crystal	space group	system	method	result	experiment
ordered Na3Sb0.5P0.5	I41/amd	-	HSE	theoretical energy gap 1.14 eV	-
TiZr2Ge2C2	P-3m1	-	GGA-PBEsol	cell volume per atom 14.8 A^3/atom	-
CoYC	P42/mmc	-	r²SCAN	enthalpy of formation -0.37 eV per atom	-
AgCuMgSiTe4	I-4	-	r2SCAN+rVV10	ρ 5.26 g/cm3; signed distance to the hull of all other phases (positive above) 19 meV/atom; cohesive energy per atom 3.31 eV per atom	-
ordered RbIrPtGe0.75Si0.25As (001) surface	P4mm	slab: large	r²SCAN	r²SCAN adsorption energy of C 3.88 eV	-
yttrium(III) selenide (Y2Se3)	Fddd	-	r2SCAN+rVV10	static relative permittivity ε_r screening a point charge 14.8	-
Pd2Nd2O7	Fd-3m	-	r²SCAN	ρ 7.27 g/cm3; signed distance to the hull of all other phases (positive above) -60 meV/atom	-
CuSi2O5	Pbam	-	r2SCAN+U+rVV10	ρ 3.57 g/cm3	-
IrTe3	Im-3	-	r2SCAN+rVV10	cell volume per atom 27.8 A^3/atom	-
Hf2N2Po	C2/c	-	HSE	enthalpy of formation -1.45 eV per atom	-
Tc2Pb5O12	C2/c	-	r²SCAN	total magnetic moment per atom 0.00 μB per atom	-
La24V7O48B	P1	-	HSE	ρ 5.85 g/cm3; signed distance to the hull of all other phases (positive above) 62 meV/atom	-
Mo7TiN12	Cm	-	GGA-PBEsol	enthalpy of formation -0.62 eV per atom	-
Sn8Co8MoNb7	F-43m	H_i center	r²SCAN	change in the cell's net magnetic moment due to a single hydrogen interstitial 0.00 μB	-
SnInSbTe	R3m	-	r2SCAN+rVV10	enthalpy of formation -0.18 eV per atom	-
TiO2	I4/mmm	-	r2SCAN+U	modulus of rigidity (G) 21 GPa; Young's modulus E 59 GPa	TiO2 (P42/mnm): shear modulus 111.6 GPa (Hill average of measured elastic constants); TiO2 (rutile, P42/mnm): Young's modulus 283 GPa (ceramic)
ZnCu7K2S6	Cmm2	-	r²SCAN	incompressibility 50 GPa	-
chalcopyrite ZnSnAs2	I-42d	-	HSE	theoretical smallest direct gap 0.70 eV; theoretical E_g^SOC 0.58 eV	band gap 0.7 eV (polycrystal, thermal gap from Arrhenius slope of high-temperature conductivity)
Ba8V7O22	C2/m	-	r2SCAN+U	ρ 5.42 g/cm3; signed distance to the hull of all other phases (positive above) 0 meV/atom	-
ordered Mg0.5Zn0.5O	Pbam	-	HSE	theoretical smallest direct gap 3.74 eV	Mg0.5Zn0.5O (alloy, P63mc): band gap 4.5 eV (film)
Cs2Cu2TiGeO6	P2/c	-	an optimally tuned hybrid (PBE-based, with a spin-orbit correction)	excess of the minimum direct energy gap over E_g as predicted by the optimally tuned hybrid 0.24 eV	-
Al4Ni3Co	Im-3m	-	r²SCAN	incompressibility 174 GPa	-
Pb2K2O3	I213	-	r2SCAN+rVV10	ρ 6.17 g/cm3; signed distance to the hull of all other phases (positive above) -56 meV/atom; cohesive energy per atom 3.82 eV per atom	density 5.98 g/cm³ (cubic)
InCdCl3	Pnma	-	r2SCAN+rVV10	incompressibility 24 GPa	-
Zr3O	Imma	-	r²SCAN	total magnetic moment per atom 0.00 μB per atom	-
TcWTaC2N	Amm2	-	r²SCAN	incompressibility 381 GPa	-
Al6Ca2SrC6	P-31m	-	HSE	theoretical energy gap 1.44 eV	-
ordered Na0.5Li0.5CaMnV2P3O12	P1	Vac_Mn^0 center	r2SCAN+U	M_tot(with vacancy) − M_tot(pristine) 4.33 μB	-
CdTb2S4	Fd-3m	-	r²SCAN	cell volume per atom 25.6 A^3/atom	-
Cu2La2Te (01-15) surface	R-3m	-	r²SCAN	E_surf 0.72 J/m²	-
W2Ti13O32 (001) surface	C2	-	HSE06, as a correction to r2SCAN+rVV10	HSE06 ionisation potential (IP) 9.69 eV; electron affinity χ of the lowest-energy surface calculated with HSE06 7.26 eV	-
HfY14CaON15	Pmma	-	r2SCAN+rVV10	total magnetic moment per atom 0.00 μB per atom	-